- Al4 As1 Ga1 N4 [I-4m2], +3% uniaxial strain along [001]: DFT-PBEsol atomic volume 13 Å³/atom
- Ni4 Pt3 Sn1 [C2/m]: DFT-r2SCAN atomic volume 13 Å³/atom
- Cu1 F6 Zr1 [P2_1/c]: SevenNet-l3i5 (machine-learned potential) atomic volume 15 Å³/atom
- ordered Ga0.5Al0.5Te0.375Se0.125S0.5 [P3m1], -4.5% uniaxial strain along [11-20]: r2SCAN+D3(BJ) atomic volume 25 Å³/atom
- Mn4 Si1 V3 [Pmmm]: DFT-r2SCAN (remark: doubtful) atomic volume 13 Å³/atom
- Cd2 N2 Sr1 [P-3m1]: DFT-PBEsol atomic volume 16 Å³/atom
- Pd1 Pt1 S6 Sn2 [Cm]: r2SCAN+rVV10 atomic volume 23 Å³/atom
- Al7 Ir5 [P3m1]: SevenNet-0 (machine-learned potential) atomic volume 15 Å³/atom
- RbLi2BrCl2 [Immm], -1.6% uniaxial strain along [010]: r2SCAN+rVV10 atomic volume 24 Å³/atom
- Pb3 S1 Se3 Zn1 [Amm2], at 1 GPa: DFT-HSE06 atomic volume 27 Å³/atom
- Pt2 Sn3 [P2_1/m], -1.5% biaxial strain in the (010) plane: DFT-r2SCAN atomic volume 23 Å³/atom; vs measured: unstrained Pt2 Sn3 (P63/mmc): volume 21.08 Å³/atom (diffraction)
- Mg3 Se4 Te2 Zn3 [P3m1]: DFT-PBEsol atomic volume 26 Å³/atom
- C1 Nb3 Sn1 [Cmcm], +3% biaxial strain in the (100) plane: PET-OMat-S (machine-learned potential) atomic volume 17 Å³/atom
- O1 Zn1 [R3m]: DFT-PBEsol atomic volume 12 Å³/atom; vs measured: O1 Zn1 (P63mc): volume 11.90 Å³/atom (298 K, diffraction)
- Mg4Pd6SnPb [C2/m]: DFT-HSE06 atomic volume 17 Å³/atom
- Ga4TiO8 [C2/m], at 4 GPa: DFT-PBEsol atomic volume 11 Å³/atom
- Mg1 O6 Zn5 [C222], +1.6% biaxial strain in the (010) plane: DFT-r2SCAN atomic volume 12 Å³/atom
- B3AlP3As [Pmm2]: PET-OMat-S (machine-learned potential) atomic volume 14 Å³/atom
- Cl6 Cr1 Rb1 V1 [P-31c], +1% biaxial strain in the (0001) plane: MACE-MPA-0 (machine-learned potential) atomic volume 30 Å³/atom
- KSnAs [P63mc], -2% biaxial strain in the (10-10) plane: DFT (LDA) atomic volume 29 Å³/atom; vs measured: unstrained KSnAs (P63mc): volume 31.13 Å³/atom (diffraction)
- Cu2 Ge1 Te3 [Imm2], +0.5% uniaxial strain along [001]: DFT-r2SCAN atomic volume 27 Å³/atom
- Hg1 Li2 Se4 Si1 [Ama2]: DFT-r2SCAN atomic volume 24 Å³/atom
- Co1 Pd5 [Cmmm]: EAM (force field) atomic volume 14 Å³/atom
- VFe2Pt2 [C2/m], -1% uniaxial strain along [010]: PET-OMat-S (machine-learned potential) atomic volume 14 Å³/atom
- Cd2Zn4S5Se [P3m1]: Stillinger-Weber (force field) atomic volume 22 Å³/atom
- BaEr2MnO5 [Immm]: rigid-ion Morse (force field) atomic volume 14 Å³/atom
- ordered ZrVSi0.25Ge0.75 [Pm]: r2SCAN+SOC atomic volume 17 Å³/atom
- Ce1 Ni2 P2 [I4/mmm], +0.8% biaxial strain in the (100) plane: DFT-PBEsol atomic volume 14 Å³/atom
- Ni3 Pt4 [R3], spins ferromagnetic: DFT-r2SCAN atomic volume 14 Å³/atom
- C1 Sr3 [Cmme], at 1.5 GPa: CHGNet 0.3.0 (machine-learned potential) atomic volume 33 Å³/atom
- S4 Se2 Sn2 Ti1 [Cm]: r2SCAN+D3(BJ) atomic volume 23 Å³/atom
- ordered AlTa0.5Nb0.5O4 [P2]: DFT-r2SCAN atomic volume 10 Å³/atom